Calculated properties

formula & space group & case & experiment & functional & result \\
\hline
TiNi$_6$Al & No. 123 & - & - & r2SCAN meta-GGA & magnetic moment 0.00 μB per atom \\
CsBaSbSe$_4$ & No. 11 & - & - & DFT (PBE) & magnetic moment 0.00 μB per atom \\
silicon diphosphate & No. 176 & - & SiP2O7 (AIII, monoclinic, P21/c): density = 3.046 g/cm³ (single crystal, X-ray density, X-ray diffraction) & DFT (PBE) & density 2.79 g/cm³; cohesive energy 5.61 eV/atom \\
cubic Gd3AuN & Pm-3m & - & - & r2SCAN meta-GGA & bulk modulus 93 GPa \\
AgFe(SO$_4$)$_2$ & No. 12 & - & - & r²SCAN+U & formation energy -1.45 eV per atom \\
Gd2O2Se & P-3m1 & - & - & HSE06 hybrid DFT & formation energy -3.20 eV per atom \\
strontium molybdate(VI) & No. 125 & - & SrMoO4 (I41/a): density = 4.662 g/cm³ (298 K) & r2SCAN meta-GGA & density 4.71 g/cm³; energy above competing phases 45 meV/atom; cohesive energy 5.86 eV/atom \\
Ta12O7 & Cmmm & no spin & - & DFT (PBE) & volume 14.1 Å³ per atom \\
Th$_4$ZnAl$_3$ & No. 6 & - & - & r2SCAN meta-GGA & density 8.46 g/cm³; cohesive energy 4.81 eV/atom \\
FeAlF$_6$ & No. 148 & - & - & HSE06 hybrid DFT & computed least direct gap 5.63 eV \\
LiRuB & P-421m & - & - & r2SCAN meta-GGA & magnetic moment 0.00 μB per atom \\
FeVO4 & F-43m & - & FeVO4 (Cmcm): volume = 11.86 Å³/atom (diffraction) & PBE+U & volume 23.7 Å³ per atom \\
CeMgCoIn$_4$ & No. 123 & - & - & r2SCAN meta-GGA & largest atomic moment 1.34 μB; magnetisation 0.07 T; size of the spin polarisation at Fermi level 18 % \\
Li2Fe3VO8 & Imm2 & - & - & r²SCAN+U & density 4.20 g/cm³; energy above competing phases 57 meV/atom \\
KAgF4 & I4/mcm & - & - & DD-r²SCANH with spin-orbit coupling & computed band gap 6.81 eV \\
Th3P4-type trizirconium tetranitride & - & - & band gap = 1.6 eV (cubic Th3P4 type, direct; spectroscopy combined with theory, soft X-ray spectroscopy) & HSE06 hybrid DFT & computed band gap 1.56 eV \\